DFT results

formula & space group & system & experiment & theory & remark & result \\
\hline
SnSSe & - & sheet, -0.8% biaxial strain in its plane & - & r²SCAN+rVV10 & - & orientationally averaged effective hole mass (harmonic average) 0.356 m_0 \\
tetragonal TiSn2 & I4/mcm & on the lattice of MnSn2 & - & PBEsol & - & mean nearest-neighbor separation 2.732 Å; average nearest-neighbor distance at the 10-coordinate Ti site 2.747 Å \\
trigonal ScLuO3 & P3m1 & +1.2% biaxial strain in the (0001) plane & - & PBE & - & calculated direct gap Eg,dir 4.027 eV \\
monoclinic Na2VAlO4 & C2/m & spins alternating (001) planes & - & PBE & - & V/N 10.2 Å³ per atom \\
hexagonal NiFe & P-6m2 & - & Fe0.5Ni0.5 (alloy, Fm-3m): ordered moment = 2.6 μB (for Fe, neutron diffraction and magnetometry) & PBE & - & density of states N(E) averaged over approximately EF ± 0.2 eV 0.879 states/eV per atom; Fermi-surface average of vF 3.276 10⁵ m/s; spin polarisation in the vicinity of the Fermi level -58.84 %; largest single-site spin moment (m_max) 2.524 μB \\
trigonal CdZn3S2Se2 & P3m1 & at 8 GPa & - & PBE & - & dilatation ΔV/V -10.43 % \\
orthorhombic NaNbO3 & Amm2 & - & NaNbO3 (Pbcm): volume = 11.88 Å³/atom (diffraction) & r2SCAN & - & V/N 12.4 Å³ per atom \\
rhombohedral Ni2H & R-3m & - & - & PBE & - & density of states N(E) averaged over approximately EF ± 0.2 eV 1.167 states/eV per atom; Fermi-surface average of vF 2.146 10⁵ m/s; spin polarisation in the vicinity of the Fermi level -53.41 %; largest single-site spin moment (m_max) 0.215 μB \\
orthorhombic LaAlO3 & Imma & - & - & LDA (VWN) & doubtful: it includes the strain energy of another functional's geometry & ΔE (vs. R-3c phase) -0.06 meV atom⁻¹ \\
trigonal SnSi5C6 & P3m1 & - & - & GFN1-xTB (tight binding) & - & V/N 11.6 Å³ per atom \\
RuFeSi4 & R-3m & - & - & PBE & - & V/N 14.0 Å³ per atom \\
hexagonal MgAl2SiO6 & P-6m2 & - & - & PBE & - & min. optical phonon freq. at Γ (imag. as negative) -140.1 cm⁻¹; ⟨ε∞⟩ 3.634; long-wavelength index of refraction (isotropic average) 1.906 \\
cubic In4PN3 & P-43m & - & - & PBE+D3 & - & V/N 18.4 Å³ per atom \\
rhombohedral Al5As4Sb & R3m & +1.6% uniaxial strain along [0001] & - & MS2 & - & calculated direct gap Eg,dir 1.287 eV \\
orthorhombic HAuO2 & Pmn2_1 & at 10 GPa & - & r2SCAN & - & V/N 9.4 Å³ per atom \\
tetragonal ZrMoO5 & I4mm & - & - & PBE & - & V/N 19.9 Å³ per atom \\